{"formula": "CeSF", "sg": "P4/nmm", "case": "+0.75% biaxial strain in the (001) plane", "xc": "HSE06", "net moment [μB/atom]": 0.3}
{"formula": "SrCaFeSnO6", "sg": "F-43m", "xc": "AM05", "net moment [μB/atom]": 0.4}
{"formula": "BaCuFeLuO5", "sg": "P4mm", "xc": "rSCAN", "remark": "not the ground state", "net moment [μB/atom]": 0.5}
{"formula": "Al2CoFeIr2Sc2", "sg": "P-4m2", "xc": "PBEsol", "net moment [μB/atom]": 0.1}
{"formula": "AgCo6Cu", "sg": "Pmm2", "case": "under an applied pressure of 10 GPa", "xc": "MS-B86bl", "net moment [μB/atom]": 1.3}
{"formula": "C14H16Cu2N8S4", "sg": "P-1", "case": "at 0.5 GPa", "xc": "MN15", "net moment [μB/atom]": 0.0}
{"formula": "cobalt(III) oxyfluoride (CoOF)", "sg": "P4_12_12", "xc": "PBEsol", "remark": "not the ground state", "net moment [μB/atom]": 0.7}
{"formula": "Gd4Ge6Ru7", "sg": "Im-3m", "xc": "PBE+U", "net moment [μB/atom]": 1.6}
{"formula": "CmCl3", "sg": "P63/m", "case": "+1.2% shear strain between [11-20] and [1-100]", "xc": "r2SCANh", "net moment [μB/atom]": 1.8}
{"formula": "Co6Si4V", "sg": "P-6m2", "case": "at the lattice parameters of Co6ZrSi4", "xc": "BEEF-vdW", "net moment [μB/atom]": 0.2}
{"formula": "Hf3MnPd12", "sg": "P4/mmm", "xc": "LDA", "net moment [μB/atom]": 0.3}
{"formula": "AuCoNa2O4", "sg": "Pm", "case": "under an applied pressure of 2 GPa", "xc": "PBEsol+SOC", "net moment [μB/atom]": 0.0}
{"formula": "Heusler AlCrNi2", "xc": "r²SCAN", "net moment [μB/atom]": 1.1}
{"formula": "N2TeU2", "sg": "P-3m1", "xc": "r²SCAN", "net moment [μB/atom]": 0.8}
{"formula": "tetrataenite (FeNi)", "case": "sheared by +4.5% between the [001] and [110] axes", "xc": "HSE06", "net moment [μB/atom]": 1.8, "experimental value": "unstrained Fe0.5Ni0.5 (alloy, Fm-3m): saturation moment per atom = 1.65 μB (magnetisation)"}
{"formula": "Co4Rh3Ti", "sg": "Pmm2", "xc": "PBEsol", "net moment [μB/atom]": 0.6}
{"formula": "GdNiPb2", "sg": "P4/nmm", "xc": "EV93", "net moment [μB/atom]": 1.8}
{"formula": "O6PdRhSr", "sg": "P312", "xc": "vdW-DF-cx", "net moment [μB/atom]": 0.0}
{"formula": "BaCrO8S2", "sg": "R-3", "xc": "PBEsol", "net moment [μB/atom]": 0.3}
{"formula": "Ag3MnSc3Se8", "sg": "R-3m", "xc": "PBEsol", "net moment [μB/atom]": 0.2}
{"formula": "Cu2EuNi", "sg": "R3m", "xc": "PBEsol", "net moment [μB/atom]": 1.7}
{"formula": "Al2Co4TaTi", "sg": "P4/mmm", "xc": "LDA", "net moment [μB/atom]": 0.2}
{"formula": "Fe3Ge", "sg": "Pm-3m", "case": "+1% uniaxial strain along [001]", "xc": "PBEsol", "net moment [μB/atom]": 1.6, "experimental value": "unstrained Fe3Ge (cubic, Pm-3m): saturation moment per atom = 1.65 μB"}
{"formula": "Ti2Co7", "sg": "C2/m", "xc": "r²SCAN", "remark": "doubtful", "net moment [μB/atom]": 1.1}